First-principles data

Calculations on FePt2 (P-3m1) with PET-OMat-S (machine-learned potential) yield a ΔEf of -0.18 eV atom⁻¹. With PET-OMAD-S (machine-learned potential), we obtain for BaCaO6Ti2 (Fm-3m) a lowest optical phonon frequency at Γ (imaginary shown as negative) of -142.6 cm-1. Calculations on HfMoN2 (P-3m1) ((0001) biaxial strain, ε = +3%) with DFT-PBE yield a cell length a of 3.050 Å, a cell length c of 5.704 Å, a density of 10.93 g/cm^3, an average distance from each atom to its closest neighbor of 2.260 Å, a minimum first-shell coordination distance d_min of N of 2.254 Å and a largest N–ligand distance in the first coordination shell of 2.278 Å. With MACE-MPA-0 (machine-learned potential), we obtain for Ca6N2SiSn (Fm-3m) a ΔEf of -0.72 eV atom⁻¹. Calculations on CoIn2Mn (Fm-3m) (under 3 GPa pressure) with DFT-PBE (remark: doubtful) yield a density of states N(E) averaged over approximately EF ± 0.2 eV of 0.514 states/eV per atom and a near-EF spin polarization of -29.16 %. Calculations on C2MoNb (Pmm2) ((001) biaxial strain, ε = -0.5%) with CHGNet 0.3.0 (machine-learned potential) yield a volume of 11.0 Å3/atom. Calculations on a 2D sheet of MoSTe with AM05 (remark: without LO-TO splitting) yield a maximum zone-center phonon frequency (no LO-TO splitting) of 413 cm-1. Calculations on O2Ti (P3221) with DFT-PBE (remark: doubtful) yield a lowest optical phonon frequency at Γ (imaginary shown as negative) of 22.55 cm-1. Calculations on Ge (P43212) with DFT-PBE yield a cell length a of 6.013 Å, a cell length c of 7.153 Å, a density of 5.596 g/cm^3 and an average distance from each atom to its closest neighbor of 2.518 Å. In the lab, it shows a = 5.93, c = 6.98 Å (γ-Ge, tetragonal, decompressed from β-Ge) and a density of 5880 kg/m³, or 5.88 g/cm³ (γ, tP12, metastable, decompressed from high pressure). Calculations on C5HfTa2V2 (Immm) with DFT-PBE (remark: doubtful: the k-mesh, or the interpolation on it, may be too coarse) yield a density of states N(E) averaged over approximately EF ± 0.2 eV of 0.374 states/eV per atom. With DFT-PBE, we obtain for Fe3Ni (Pm-3m) (lattice fixed to that of Fe3Pd) an average distance from each atom to its closest neighbor of 2.636 Å and a mean distance between the nickel site and the 12 closest atoms of 2.636 Å. With DFT-PBEsol, we obtain for AsLiMn (P4/nmm) ((001) biaxial strain, ε = +1%) a cell length a of 4.112 Å, a cell length c of 6.027 Å, a density of 4.457 g/cm^3, an average distance from each atom to its closest neighbor of 2.527 Å, a minimum first-shell coordination distance d_min of Mn of 2.480 Å and a largest Mn–ligand distance in the first coordination shell of 2.480 Å. In experiments on unstrained AsLiMn (LiMnP type, P4/nmm), the density is 4.02 g/cm³ (measured density). In experiments on unstrained AsLiMn (P4/nmm), a = 4.262 Å (10 K, neutron powder diffraction).